Simulation summary

| Formula | Space group | Case | Theory | Remark | Result | measured |
|---|---|---|---|---|---|---|
| tetragonal Rh₂Co₄AlGa₅ | I4/mmm | - | GGA-PBEsol | - | transverse acoustic velocity vT in polycrystalline form 3.054 km s⁻¹; elastic-constant Debye temperature TD 443.1 K | - |
| monoclinic Ni₄TeS₃ | Pm | +0.75% uniaxial strain along [100] | r2SCAN+rVV10 | - | a 6.307 Å; lattice parameter b 3.615 Å; lattice constant c 6.384 Å; volumetric mass density 5.561 g/cm^3; ⟨dNN⟩ 2.202 Å; shortest Te nearest-neighbour distance 2.445 Å | - |
| orthorhombic InGa₂N₂As | Imm2 | -0.75% biaxial strain in the (001) plane | MACE-MPA-0 (machine-learned potential) | doubtful: it relaxed to a cell whose proportions differ from the given one's by over 8% | atomic volume 16.3 Å³/atom | - |
| trigonal In₂Al₄P₃As₃ | P3m1 | +2% biaxial strain in the (0001) plane | PET-OMAD-S (machine-learned potential) | - | total energy per atom referenced to zero strain 8.172 meV per atom; mean in-plane stress σ∥ (positive = tensile) 2.727 GPa | - |
| tetragonal ZrZnAg₂ | I-4m2 | - | r2SCAN-L | - | mean density of states in a window of roughly ±0.2 eV centred on EF 0.419 states/eV per atom; average Fermi velocity 4.555 10⁵ m/s | - |
| monoclinic CaMo₂O₅ | P2₁/m | - | r2SCAN+SOC | - | mean density of states in a window of roughly ±0.4 eV centred on EF 0.405 states/eV per atom | - |
| rhombohedral ScAl₃N₄ | R3m | +1.5% biaxial strain in the (0001) plane | r²SCAN | - | static dielectric constant ε0 9.7 | Sc0.25Al0.75N (alloy, wurtzite, P63mc): static permittivity = 22 (film, along c, 300 K, capacitance-voltage) |
| Ge3Si3C2 | Pmm2 | - | SevenNet-0 (machine-learned potential) | doubtful: it relaxed to a cell whose proportions differ from the given one's by over 8% | lowest q = 0 optical phonon frequency ν_opt (minus sign if imaginary) 88.07 cm^-1 | - |
| CsAgTe | P-6m2 | - | GGA-PBEsol | doubtful | average high-frequency dielectric constant 8.649; direction-averaged n(0) 2.941 | - |
| triclinic MgCd₄Te₂Se₃ | P1 | - | HSE | - | calculated band-gap energy 1.83 eV | - |
| orthorhombic zinc germanium dinitride | - | -2% uniaxial strain along [100] | GGA-PBEsol | - | lowest q = 0 optical phonon frequency ν_opt (minus sign if imaginary) 126.5 cm^-1; average high-frequency dielectric constant 6.030; direction-averaged n(0) 2.456 | ZnGeN2 (Pna21): refractive index = 2.34 (film, at 632.8 nm, in the basal plane, TM guided mode, assumed to be n_y) |
| rock-salt CdS | Fm-3m | - | QSGW | - | calculated band-gap energy 1.53 eV | CdS (phase not stated): band gap = 2.4 eV (bulk macrocrystals) |
| orthorhombic Ca₃SrO₄ | Cmmm | - | GGA-PBEsol | - | lowest q = 0 optical phonon frequency ν_opt (minus sign if imaginary) 141.4 cm^-1; average high-frequency dielectric constant 3.878; orientation-averaged phonon thermal conductivity at room temperature 8.931 W/m·K; directionally averaged lattice thermal conductivity at room temperature without isotope scattering 8.999 W/m·K; direction-averaged n(0) 1.969 | - |
| rhombohedral BeHg₂ZnTe₄ | R3m | -1.2% biaxial strain in the (10-10) plane | r²SCAN | - | atomic volume 30.0 Å³/atom | - |
| cubic MgCd₃S₄ | P-43m | - | PET-OMAD-S (machine-learned potential) | - | isotropic aggregate VP 4.401 km s⁻¹; transverse acoustic velocity vT in polycrystalline form 2.013 km s⁻¹; elastic-constant Debye temperature TD 233.7 K | - |
| rhombohedral Au₂Ag₂SnSb | R3m | - | GGA-PBEsol | - | atomic volume 22.1 Å³/atom | - |